La2LiSbS5 (space group No. 62) was studied in r2SCAN meta-GGA, where its incompressibility equals 56 GPa.
Within r2SCAN meta-GGA, PbBa6O8 (space group No. 225) is found to have an incompressibility of 75 GPa.
rhombohedral tungsten(IV) sulfide was studied in r²SCAN+D4, where its incompressibility equals 57 GPa. In the lab, WS2 (P63/mmc) shows a bulk modulus of 61 GPa.
Within r2SCAN meta-GGA, SmOF (samarium oxide fluoride) (space group No. 166) is found to have an incompressibility of 141 GPa.
Mg4NiO5 (space group P63/mmc) was studied in r²SCAN+U, where its incompressibility equals 174 GPa.
Cu2CaO3 (space group No. 59) was studied in r²SCAN+U+rVV10, where its incompressibility equals 58 GPa.
ordered InTe0.5Se0.5 (space group No. 160) was studied in r²SCAN+rVV10, where its incompressibility equals 25 GPa.
Within r2SCAN meta-GGA, BeSiAs2 (space group No. 26) is found to have an incompressibility of 84 GPa.
Ga2SiAs (space group P-4m2) was studied in r2SCAN meta-GGA, where its incompressibility equals 68 GPa.
Mn2Cr3Li13Si10HF10 (space group No. 99) was studied in r2SCAN meta-GGA, where its incompressibility equals 99 GPa.
Within r2SCAN meta-GGA, UO3 (space group Pm-3m) is found to have an incompressibility of 162 GPa.
Within r2SCAN meta-GGA, SrTe (strontium monotelluride) (space group No. 194) is found to have an incompressibility of 35 GPa. When SrTe (Fm-3m) is measured, the bulk modulus is 40 GPa (powder, high-pressure X-ray diffraction).
Within r2SCAN meta-GGA, NiWB2 (space group No. 62) is found to have an incompressibility of 326 GPa.
Within r²SCAN+U, SnTi3Cu4Na8O16 (space group No. 2) is found to have an incompressibility of 111 GPa.
Within r2SCAN meta-GGA, MgV2B6 (space group P6/mmm) is found to have an incompressibility of 227 GPa.
Cd3MnO4 (space group Pmn21) was studied in r²SCAN+U, where its incompressibility equals 109 GPa.
SnTi3O8 (space group No. 115) was studied in r²SCAN+U, where its incompressibility equals 192 GPa.
Within r2SCAN meta-GGA, ordered In0.25Ga0.75Sb (space group No. 215) is found to have an incompressibility of 50 GPa.
Cr2Mg6S9 (space group No. 162) was studied in r2SCAN meta-GGA, where its incompressibility equals 76 GPa.
Within r²SCAN+rVV10, Mo8Hg3Se16 (space group No. 166) is found to have an incompressibility of 43 GPa.
Sr2BiI (space group R-3m) was studied in r²SCAN+rVV10, where its incompressibility equals 24 GPa.
Within r2SCAN meta-GGA, hexagonal GaYO3 (space group No. 185) is found to have an incompressibility of 174 GPa.
Within r2SCAN meta-GGA, KH (potassium hydride) (space group No. 194) is found to have an incompressibility of 14 GPa. In the lab, KH (6-coordinated) shows a bulk modulus of 15.6 GPa.
Within r2SCAN meta-GGA, W2NbLa2TlO12 (space group No. 15) is found to have an incompressibility of 83 GPa.